Computed values

[PBE] MoS2Se2W in P3m1, trigonal: computed smallest direct gap = 1.454 eV [experiment: MoS2Se2W (alloy, P63/mmc): optical gap = 1.74 eV (nanostructure, UV-Vis absorbance)]
[HSE06@PBE] Al3InMg2O8 in Cm, monoclinic: computed smallest direct gap = 4.822 eV
[HSE06@PBE] ordered Ge0.5Si0.5O2 in R-3m, rhombohedral: computed smallest direct gap = 5.911 eV
[HSEsol] ordered Ge0.875Si0.125 in Cm, monoclinic (remark: doubtful: the step to a band edge, which was taken from another method's bands, may not hold here): computed smallest direct gap = 0.841 eV
[GW (G0W0 from LDA)] Li2O in Fm-3m, at 16 GPa: computed smallest direct gap = 9.532 eV
[PBE+D2] GeSeSnTe in Pm, monoclinic: computed smallest direct gap = 0.569 eV
[GFN1-xTB (tight binding)] β-silicon nitride, -3% [1-100] uniaxial strain, lateral dimensions fixed: computed smallest direct gap = 5.473 eV [experiment: unstrained Si3N4 (γ, spinel, Fd-3m): band gap = 5.05 eV]
[r2SCAN] NbO8ScSi2 in I-4m2, tetragonal, ε_biax = +2.4% in the (001) plane: computed smallest direct gap = 3.216 eV
[PBE] YScGaN3 in C2/m: computed smallest direct gap = 1.159 eV
[HSE06@PBE] MgO3Zn2 in P3m1, trigonal, -2% [1-100] uniaxial strain: computed smallest direct gap = 3.049 eV [experiment: MgO3Zn2 (alloy, P63mc): band gap = 3.99 eV (film, optical transmission)]
[GW (G0W0 from PBE)] Hf3O8Si in P2/m, monoclinic: computed smallest direct gap = 4.638 eV
[PBE] Na2OSe in P-6m2, hexagonal, pressurized to 10 GPa: computed smallest direct gap = 0.282 eV
[PBE0] rocksalt lithium chloride, pressurized to 6 GPa: computed smallest direct gap = 9.437 eV [experiment: LiCl (Fm-3m) at ambient pressure: band gap = 9.33 eV]
[PBE] GeN4Sn2 in Pm, monoclinic: computed smallest direct gap = 0.538 eV
[PBE+D3] ordered InSe0.5S0.5 in P-6m2, hexagonal, pressurized to 0.5 GPa: computed smallest direct gap = 0.404 eV
[LDA] β-triniobium octabromide, ε_biax = +1% in the (0001) plane (remark: doubtful: the gap is so narrow that the bands may be crossed or inverted): computed smallest direct gap = 0.059 eV [experiment: unstrained Nb3Br8 (layer-dimerized low-temperature phase, R-3m): optical gap = 0.37 eV (single crystal, FTIR transmission spectroscopy)]
[GW (G0W0 from PBE)] rutile titania in P42/mnm, tetragonal, +4.5% [110] uniaxial strain, lateral dimensions fixed: computed smallest direct gap = 3.269 eV [experiment: unstrained TiO2 (rutile, P42/mnm): smallest direct gap = 3.2 eV]
[HSE06] ZnAl2O4 spinel in Fd-3m: computed smallest direct gap = 5.681 eV
[vdW-DF-C09] W4SeS7 in R3m, +1% biaxial strain in the (0001) plane (remark: doubtful: the k-points may have missed a band edge, or a crossing of bands): computed smallest direct gap = 1.722 eV
[HSE06] portlandite (CaH2O2), ε_biax = +3% in the (0001) plane: computed smallest direct gap = 5.680 eV
[PBE] 4H-silicon carbide, starting from the P63mc structure: computed smallest direct gap = 3.340 eV [experiment: SiC (3C, F-43m): smallest direct gap = 6.0 eV (298 K)]
[GW (G0W0 from LDA)] cubic barium fluoride in Fm-3m, cubic: computed smallest direct gap = 9.906 eV [experiment: smallest direct gap = 11.0 eV (fluorite, single crystal, Γ15-Γ1 interband transition, above exciton peak, reflection spectra)]
[AM05] ilmenite-type LN in R-3, rhombohedral, pressurized to 12 GPa: computed smallest direct gap = 3.713 eV [experiment: LiNbO3 (R3c) at ambient pressure: smallest direct gap = 4.0 eV (single crystal, 298 K, direct transition)]
[PBEsol] Ba3OP2Zn in P4/mmm, tetragonal: computed smallest direct gap = 0.441 eV